{"compound": "ScTiPd", "space_group": "P6̄2m", "method": "r2SCAN", "mass density [g cm⁻³]": 5.911, "average nearest-neighbor distance ⟨dNN⟩ [Å]": 2.610, "a-axis lattice constant [Å]": 6.564, "c-axis length [Å]": 4.500, "average Pd-site bond length (first coordination sphere) [Å]": 2.665}
{"compound": "SrCa₂MoN₄", "space_group": "Pmn2₁", "system": "external pressure of 4 GPa", "method": "HSE06", "mass density [g cm⁻³]": 4.482, "average nearest-neighbor distance ⟨dNN⟩ [Å]": 2.062, "shortest center-to-vertex distance in the Sr coordination polyhedron [Å]": 2.548, "distance from strontium to the furthest atom in its first coordination sphere [Å]": 2.778, "volumetric strain [%]": -15.12}
{"compound": "Cr₃P₄", "space_group": "Immm", "method": "PBEsol", "mass density [g cm⁻³]": 5.591, "average nearest-neighbor distance ⟨dNN⟩ [Å]": 2.318, "a-axis lattice constant [Å]": 2.934, "b lattice parameter [Å]": 3.066, "c-axis length [Å]": 18.48, "average Cr-site bond length (first coordination sphere) [Å]": 2.411}
{"compound": "TbPtAs", "space_group": "P4₂/mmc", "method": "PBEsol", "mass density [g cm⁻³]": 10.79, "average nearest-neighbor distance ⟨dNN⟩ [Å]": 2.796}
{"compound": "InGa₃AsSb₃", "space_group": "Amm2", "method": "r2SCAN", "mass density [g cm⁻³]": 5.512, "average nearest-neighbor distance ⟨dNN⟩ [Å]": 2.583, "a-axis lattice constant [Å]": 4.337, "b lattice parameter [Å]": 8.659, "c-axis length [Å]": 12.26, "average of the 4 shortest interatomic distances from the Ga site [Å]": 2.629}
{"compound": "Sr₃ZrTi₂O₉", "space_group": "P3̄m1", "method": "PBEsol", "mass density [g cm⁻³]": 5.237, "average nearest-neighbor distance ⟨dNN⟩ [Å]": 2.118, "a-axis lattice constant [Å]": 5.614, "c-axis length [Å]": 6.898, "average of the 12 shortest interatomic distances from the Sr site [Å]": 2.811}
{"compound": "MgBiSeS", "space_group": "R3m", "method": "r2SCAN", "mass density [g cm⁻³]": 6.214, "average nearest-neighbor distance ⟨dNN⟩ [Å]": 2.710, "a-axis lattice constant [Å]": 3.805, "c-axis length [Å]": 22.02, "average of the 6 shortest interatomic distances from the Mg site [Å]": 2.670}
{"compound": "BaRuPtO₆", "space_group": "P3̄1m", "method": "r2SCAN", "mass density [g cm⁻³]": 6.483, "average nearest-neighbor distance ⟨dNN⟩ [Å]": 2.029, "a-axis lattice constant [Å]": 5.294, "c-axis length [Å]": 11.17}
{"compound": "Zr3Nb5Si8", "space_group": "Pm", "method": "r2SCAN", "mass density [g cm⁻³]": 6.192, "average nearest-neighbor distance ⟨dNN⟩ [Å]": 2.534, "a-axis lattice constant [Å]": 6.695, "b lattice parameter [Å]": 3.752, "c-axis length [Å]": 10.28, "conventional unit-cell parameter β [deg]": 90.38}
{"compound": "Sr2NiH4", "space_group": "I4/mmm", "method": "HSE06", "mass density [g cm⁻³]": 3.908, "average nearest-neighbor distance ⟨dNN⟩ [Å]": 2.035, "a-axis lattice constant [Å]": 3.775, "c-axis length [Å]": 14.19, "average of the 2 shortest interatomic distances from the Ni site [Å]": 1.543}
{"compound": "MgLiCuSnSTe₃", "space_group": "P1", "method": "HSE06", "mass density [g cm⁻³]": 4.584, "average nearest-neighbor distance ⟨dNN⟩ [Å]": 2.482, "a-axis lattice constant [Å]": 6.111, "b lattice parameter [Å]": 6.136, "c-axis length [Å]": 7.414, "average Sn-site bond length (first coordination sphere) [Å]": 2.465}
{"compound": "VPt₂S₆", "space_group": "R3̄", "system": "antiferromagnetic order between adjacent (101̄0) planes", "method": "r2SCAN+rVV10", "mass density [g cm⁻³]": 6.268, "average nearest-neighbor distance ⟨dNN⟩ [Å]": 2.384}
{"compound": "Sn₃S₂Se", "space_group": "C2/c", "method": "PBEsol", "mass density [g cm⁻³]": 5.631, "average nearest-neighbor distance ⟨dNN⟩ [Å]": 2.867, "a-axis lattice constant [Å]": 7.104, "b lattice parameter [Å]": 12.36, "c-axis length [Å]": 7.121, "conventional unit-cell parameter β [deg]": 109.6}
{"compound": "AuNi₄In", "space_group": "P6̄m2", "method": "PBEsol", "mass density [g cm⁻³]": 11.53, "average nearest-neighbor distance ⟨dNN⟩ [Å]": 2.455, "a-axis lattice constant [Å]": 4.243, "c-axis length [Å]": 5.050, "average of the 11 shortest interatomic distances from the Au site [Å]": 2.623}
{"compound": "MgTi2TaO6", "space_group": "R3", "method": "r2SCAN", "mass density [g cm⁻³]": 6.198, "average nearest-neighbor distance ⟨dNN⟩ [Å]": 2.011, "a-axis lattice constant [Å]": 5.162, "c-axis length [Å]": 13.83, "average of the 6 shortest interatomic distances from the Ti site [Å]": 2.049}
{"compound": "Ti₂MnPt₂CuIn₂", "space_group": "P4̄m2", "method": "PBEsol", "mass density [g cm⁻³]": 11.17, "average nearest-neighbor distance ⟨dNN⟩ [Å]": 2.695, "a-axis lattice constant [Å]": 4.407, "c-axis length [Å]": 6.383, "average of the 8 shortest interatomic distances from the In site [Å]": 2.721}
{"compound": "PdS₂F₂", "space_group": "P1̄", "method": "rev-vdW-DF2", "mass density [g cm⁻³]": 3.776, "average nearest-neighbor distance ⟨dNN⟩ [Å]": 1.983, "a-axis lattice constant [Å]": 5.609, "b lattice parameter [Å]": 5.678, "c-axis length [Å]": 6.196, "average S-site bond length (first coordination sphere) [Å]": 1.918}
{"compound": "AgHg₂InSe₄", "space_group": "Ama2", "method": "r2SCAN", "mass density [g cm⁻³]": 6.757, "average nearest-neighbor distance ⟨dNN⟩ [Å]": 2.618, "a-axis lattice constant [Å]": 8.644, "b lattice parameter [Å]": 8.670, "c-axis length [Å]": 12.33}
{"compound": "SnGaBO₄", "space_group": "Pnma", "method": "r2SCAN", "mass density [g cm⁻³]": 5.149, "average nearest-neighbor distance ⟨dNN⟩ [Å]": 1.650, "a-axis lattice constant [Å]": 7.324, "b lattice parameter [Å]": 5.857, "c-axis length [Å]": 7.917, "average of the 4 shortest interatomic distances from the Sn site [Å]": 2.244, "expt.": "a = 7.276 Å (X-ray powder Rietveld refinement, on the paper's own axes)"}
{"compound": "Co₃IrGe₄", "space_group": "C2/m", "method": "r2SCAN", "mass density [g cm⁻³]": 9.946, "average nearest-neighbor distance ⟨dNN⟩ [Å]": 2.399, "a-axis lattice constant [Å]": 11.76, "b lattice parameter [Å]": 3.734, "c-axis length [Å]": 5.077, "conventional unit-cell parameter β [deg]": 98.80}
{"compound": "LaAgSb", "space_group": "P6₃/mmc", "method": "r2SCAN", "mass density [g cm⁻³]": 7.451, "average nearest-neighbor distance ⟨dNN⟩ [Å]": 2.974, "a-axis lattice constant [Å]": 4.716, "c-axis length [Å]": 17.05, "average of the 7 shortest interatomic distances from the Ag site [Å]": 2.987}
{"compound": "MnAl", "space_group": "Pm-3m", "system": "spins up-up-down-down", "method": "PBEsol", "mass density [g cm⁻³]": 5.470, "average nearest-neighbor distance ⟨dNN⟩ [Å]": 2.530, "expt.": "MnAl (τ (L1_0), P4/mmm): density = 5.2 g/cm³"}
{"compound": "MoPt₃", "space_group": "Pm3̄m", "system": "(001) plane strained biaxially by -0.75%", "method": "PBEsol", "mass density [g cm⁻³]": 18.86, "average nearest-neighbor distance ⟨dNN⟩ [Å]": 2.753, "shortest center-to-vertex distance in the Pt coordination polyhedron [Å]": 2.753, "distance from platinum to the furthest atom in its first coordination sphere [Å]": 2.775, "relative change in the (001) interplanar spacing [%]": 0.880}
{"compound": "SrAu₂Ga₂", "space_group": "Fddd", "method": "r2SCAN", "mass density [g cm⁻³]": 9.055, "average nearest-neighbor distance ⟨dNN⟩ [Å]": 2.701, "b lattice parameter [Å]": 11.20, "average of the 4 shortest interatomic distances from the Au site [Å]": 2.583}